DFT (PBEsol) run on TiAs2 in Pnnm, (010) surface plane, 9.8 Å thick layer finished: vacuum work function = 4.7 eV
DFT (PBE) run on CuGa2SiN4 in P-6m2, neutral missing silicon atom, 32-atom simulation cell, with respect to the elemental phases (remark: doubtful: the cell isn't fully relaxed) finished: defect formation energy = 7.1 eV
DFT (PBE) run on CdZn2O3 in P3m1 finished: a-axis lattice constant = 3.361 Å, unit-cell edge length c = 8.432 Å
PBE+D3(BJ) run on Cs2Ge2Br3I3 in Cm, neutral missing bromine atom (next to 1 Ge), 30-atom simulation cell, with respect to the elemental phases (remark: doubtful: it includes the strain energy of another functional's geometry) finished: defect formation energy = 3.2 eV
rev-vdW-DF2 run on NbWSi4 in C2/m, (100) surface plane, 12.1 Å thick layer finished: electronic density of states near the Fermi level (within about 0.2 eV) = 0.503 states/eV per atom
PET-MAD-S 1.6 (machine-learned potential) run on ordered Ge0.75Si0.25 in Cm, indium at the germanium position (site 9 of 9), substitution level 1/27 finished: ΔE_sub = 0.5 eV
DFT (PBE) run on Bi2O2Se in I4/mmm, neutral copper interstitial, 25 atoms/cell finished: calculated width of the largest electronic gap close to EF = 0.497 eV, calculated highest occupied to lowest unoccupied eigenvalue gap = 0.000 eV
PBE0@PBE run on As2Se3 in C2/m, sheet, 2 layers thick finished: calculated smallest valence-to-conduction band gap at the same k-point = 1.800 eV [observed: bulk As2Se3 (phase not stated): smallest direct gap = 2.2 eV (single crystal, optical absorption and photoconduction)]
DFT (r2SCAN) run on In2GaAlSb4 in P1, neutral missing antimony atom (next to 1 Al, 2 Ga and 1 In), 32 atoms/cell finished: average outward displacement of the defect's nearest neighbors = -0.270 Å, greatest distance moved by any host atom = 1.216 Å
DFT (PBE) run on Pd2LiBi in Fm-3m finished: electronic density of states near the Fermi level (within about 0.2 eV) = 0.425 states/eV per atom, mean Fermi velocity ⟨vF⟩ = 7.059 10⁵ m/s
r2SCAN+D3(BJ) run on WSeS in C2/m finished: calculated smallest valence-to-conduction band gap at the same k-point = 1.654 eV [observed: WSeS (alloy, P63/mmc): optical gap = 1.77 eV (1 layer, micro-photoluminescence peak)]
DFT-LDA run on Pd2Au3Ag in C2/m finished: electronic density of states near the Fermi level (within about 0.2 eV) = 0.341 states/eV per atom
PBEsol+D3(BJ) run on wurtzite ZnS in P63mc, (11-20) surface plane, 5.7 Å thick layer finished: ionization potential = 6.2 eV [observed: ZnS (phase not stated): ionisation energy = 7.5 eV (photothreshold)]
DFT-LDA run on SnO in Pnma, sheet, 4 layers thick finished: electron affinity χ = 3.5 eV [observed: SnO (P4/nmm): electron affinity = 3.8 eV (printed film about 4 nm thick, UPS)]
DFT (PBE) run on HfNb3N4 in Imm2, (100) surface plane, 6.0 Å thick layer finished: E_surf = 2.4 J/m²
PBEsol+D3 run on ZnPS3 in C2/m, sheet, 2 layers finished: ionization potential = 6.0 eV